DFT results

LDA predicts that YCu2AlIn [I4mm] (at 5 GPa) has a near-Fermi-level density of states (DOS, window half-width ≈ 0.2 eV) of 0.533 states/eV per atom.
r2SCAN+rVV10 predicts that orthorhombic Ni1 Ta4 [Fmmm, no. 69] has a near-Fermi-level density of states (DOS, window half-width ≈ 0.2 eV) of 1.060 states/eV per atom.
r2SCAN+rVV10+SOC predicts that trigonal Cu3 P2 Y1 [P-3m1, no. 164] has a near-Fermi-level density of states (DOS, window half-width ≈ 0.2 eV) of 0.066 states/eV per atom.
r²SCAN gives tetragonal Ag1 Si2 Ti1 [P4/nmm, no. 129] (using the HfAgSi2 cell parameters) a near-Fermi-level density of states (DOS, window half-width ≈ 0.2 eV) of 0.518 states/eV per atom.
rev-vdW-DF2 predicts that trigonal C2 Pb2 Ta3 Ti1 [P3m1, no. 156] has a near-Fermi-level density of states (DOS, window half-width ≈ 0.2 eV) of 0.454 states/eV per atom.
r²SCAN predicts that orthorhombic Ag1 Ta2 [Fmmm, no. 69] has a near-Fermi-level density of states (DOS, window half-width ≈ 0.2 eV) of 0.629 states/eV per atom and a mean carrier speed at the Fermi energy of 4.661 10⁵ m/s.
PBEsol gives monoclinic Au6 Hf1 Mn1 [C2/m, no. 12] (+1.2% strain applied along the [010] axis) a near-Fermi-level density of states (DOS, window half-width ≈ 0.2 eV) of 0.411 states/eV per atom, a near-E_F spin polarization of -13.22 %, a largest local spin magnetic moment μ_spin of 4.113 μB, a strain energy of 0.574 meV atom⁻¹ and a uniaxial tensile stress (negative in compression) of 0.878 GPa.
r2SCAN+rVV10 gives TaNi2B4 [Immm] (at 1.5 GPa) a near-Fermi-level density of states (DOS, window half-width ≈ 0.2 eV) of 0.366 states/eV per atom.
mTASK gives Ba2IrAu [R3m] (+2.4% biaxial strain in the (0001) plane, other dimensions held) (remark: doubtful: the average over energy may be far from the value at the Fermi level itself, and can even change the other way) a near-Fermi-level density of states (DOS, window half-width ≈ 0.2 eV) of 0.547 states/eV per atom.
HSE06 predicts that orthorhombic Cu1 Ni1 [Pmma, no. 51] (remark: doubtful: a missing or small moment may come from starting with too little spin, or none) has a near-Fermi-level density of states (DOS, window half-width ≈ 0.2 eV) of 0.445 states/eV per atom, a mean carrier speed at the Fermi energy of 5.355 10⁵ m/s, a VRH shear modulus G of 62.08 GPa and a Hill Young's modulus E_H of 165.6 GPa. Measurements on Cu0.5Ni0.5 (alloy, Fm-3m) find a Young's modulus of 200 GPa (film, homogeneous annealed foil, (111) texture, in-plane, microtensile test).
vdW-DF3-opt2 predicts that CSi4 [I41/amd] has a near-Fermi-level density of states (DOS, window half-width ≈ 0.2 eV) of 0.097 states/eV per atom.
r2SCAN-L predicts that AgAuS2 [C2/m] (+2.25% biaxial strain in the (010) plane) has a near-Fermi-level density of states (DOS, window half-width ≈ 0.2 eV) of 0.087 states/eV per atom.
r²SCAN predicts that MnFe2Ni [P4/mmm] (+1.6% biaxial strain in the (001) plane, other dimensions held) has a near-Fermi-level density of states (DOS, window half-width ≈ 0.2 eV) of 0.696 states/eV per atom, a mean carrier speed at the Fermi energy of 3.292 10⁵ m/s, a near-E_F spin polarization of -57.65 % and a largest local spin magnetic moment μ_spin of 3.556 μB.
SCAN+rVV10 predicts that tetragonal Mo1 Nb5 [P4/mmm, no. 123] has a near-Fermi-level density of states (DOS, window half-width ≈ 0.2 eV) of 1.124 states/eV per atom.
WC gives γ′-Co4N (pressurized to 16 GPa) a near-Fermi-level density of states (DOS, window half-width ≈ 0.2 eV) of 1.307 states/eV per atom, a near-E_F spin polarization of -75.59 % and a largest local spin magnetic moment μ_spin of 1.876 μB. In experiments on Co4N (Pm-3m), the ordered moment is 1.43 μB (film, for Co, 300 K, XMCD).
HSE06 predicts that Fe3N2 [R-3c] (spins parallel) has a near-Fermi-level density of states (DOS, window half-width ≈ 0.2 eV) of 0.258 states/eV per atom, a near-E_F spin polarization of -2.26 % and a largest local spin magnetic moment μ_spin of 3.004 μB.